Simulation summary

ordered Sn0.5Ge0.5 (110) surface [F-43m, #216], H-terminated 10.8 Å slab | GGA-PBE | calculated minimum direct band gap: 0.545 eV
In5GaPSb2As3 [Cm, #8] | WC | average volume per atom: 29.2 A^3/atom
scheelite SrWO4 [I41/a], neutral Sr vacancy, 24-atom cell | GGA-PBEsol | cell spin magnetic moment: 2 Bohr magnetons | largest atomic spin magnetic moment: 0.158 Bohr magnetons
ordered Sc0.75Al0.25N [R-3m, #166] | GGA-PBE | average volume per atom: 10.8 A^3/atom
In5GaAl4P10 [Pm] | HSE06@PBE | calculated VBM–CBM gap: 1.97 eV [experiment: In5GaAl4P10 (alloy, F-43m): smallest direct gap 2.38 eV (film, 300 K, contactless electroreflectance)]
PdSeS [Pca21], (100) surface, 5.7 Å film | GGA-PBEsol | work function φ: 4.94 eV
Zr2OsCu [P4/mmm], (110) surface, 6.9 Å film | PET-OMAD-S (machine-learned potential) | γ_surf: 1.72 J m-2
TiNiSi2 [P4/mmm], neutral Ni-on-Si antisite, 32-atom cell | GGA-PBE | electronic density of states near the Fermi level (within about 0.4 eV): 0.548 states/eV per atom